First-principles data

| crystal | space group | functional | remark | E_form [eV atom⁻¹] | experiment |
|---|---|---|---|---|---|
| pyrite-type RuS2 | Pa-3 | optB88-vdW | - | -0.64 | formation enthalpy -206 kJ/mol |
| delta-yttrium(III) sulfide | P2_1/m | r²SCAN | - | -2.40 | formation enthalpy -1180 kJ/mol (298 K) |
| chalcopyrite lithium gallium telluride | I-42d | vdW-DF2 | - | -0.69 | - |
| B20 PtAl | P213 | rev-vdW-DF2 | - | -1.05 | formation enthalpy -199.9 kJ/mol, or -1.036 eV/atom (quoted from the de Boer and Pretorius compilations) |
| A15 trimolybdenum silicide | Pm-3n | vdW-DF2 | - | -0.11 | formation enthalpy -116.4 kJ/mol (298 K, Knudsen effusion) |
| alpha-P4S3 | Pnma | HSE06 | it relaxed far from the starting structure | -0.18 | formation enthalpy -37 kcal/mol (298 K) |
| CaCl2-type CaBr2 | Pnnm | LDA | - | -2.06 | formation enthalpy -682.8 kJ/mol |
| Cd4As2I3 | Pa-3 | PBE0 | - | -0.47 | - |
| FeSb2O4 | P42/mbc | rev-vdW-DF2 | - | -1.28 | - |
| dicobalt boride | I4/mcm | r2SCAN+D4 | - | -0.21 | - |
| RbBiGeS4 | P2_1/c | PBE | - | -0.65 | - |
| alpha-Bi2O2(SeO3) | Aem2 | LDA | - | -1.38 | formation enthalpy -959.49 kJ/mol (298.15 K, determinations scatter widely, none recommended, calorimetry) |
| Ni31Si12 | P321 | LAK | - | -0.35 | formation enthalpy -1850 kJ/mol |
| SrHfO3 | Pnma | BEEF-vdW | - | -3.40 | formation enthalpy -426.26 kcal/mol, or -3.6969 eV/atom (298 K) |
| manganese tetraboride | P2_1/c | HSEsol | - | -0.09 | - |
| chalcopyrite cadmium tin phosphide | - | r2SCAN+rVV10 | - | -0.16 | formation enthalpy -89.8 kJ/mol |
| Zn3In2S6 | P3m1 | r2SCAN0 | - | -0.89 | - |
| AlTi4N3 | P6_3/mmc | PBEsol | - | -1.63 | - |
| ZnCr2O4 | Fd-3m | BEEF-vdW | - | -1.93 | formation enthalpy -1548.1 kJ/mol (298 K) |
| lutetia | Ia-3 | r2SCAN0 | - | -3.91 | formation enthalpy -1878.2 kJ/mol, or -3.8932 eV/atom (cubic, 298 K) |
| ScAu | Pm-3m | PET-OMat (a learned potential that was trained on PBE), at its own relaxed structure and not DFT's | - | -0.82 | formation enthalpy -152 kJ/mol |
| LaOs4Sb12 | Im-3 | r²SCAN | - | -0.26 | - |
| zincblende aluminium phosphide | F-43m | r2SCAN+D3 | - | -0.73 | formation enthalpy -166.5 kJ/mol (single crystal, 298 K) |
| LiSn2As2 | R-3m | LDA | - | -0.26 | - |